[r2SCAN] Ni₂FeSi (space group P4/mmm, no. 123): cell volume per atom = 11 Å^3/atom
[BEEF-vdW] PbInI₃ (space group R3̄, no. 148): cell volume per atom = 50 Å^3/atom
[r2SCAN] Ti₃SiN₂ (space group P3̄m1, no. 164): cell volume per atom = 11 Å^3/atom
[r2SCAN] Fe₅Co₄Si₃ (space group P3m1, no. 156): cell volume per atom = 11 Å^3/atom
[PBEsol] Na₂₀Sr₆Pt₃ (space group P3̄, no. 147): cell volume per atom = 37 Å^3/atom
[r2SCAN] K₄HfO₄ (space group C2/c, no. 15): cell volume per atom = 20 Å^3/atom
[r2SCAN] Pd₅H₄ (space group I4/m, no. 87): cell volume per atom = 9 Å^3/atom
[vdW-DF-cx] KTl₃F₄ (space group P4mm, no. 99): cell volume per atom = 21 Å^3/atom
[r2SCAN] Cr₅B₃ (space group I4/mcm, no. 140): cell volume per atom = 9 Å^3/atom; vs observed: volume = 9.91 Å³/atom (diffraction)
[r2SCAN+rVV10] Mn5Se4S (space group R-3m): cell volume per atom = 19 Å^3/atom
[r2SCAN+rVV10] NaSH (space group P4mm): cell volume per atom = 21 Å^3/atom
[r2SCAN] TlNbV₂O₈ (space group Pc, no. 7): cell volume per atom = 16 Å^3/atom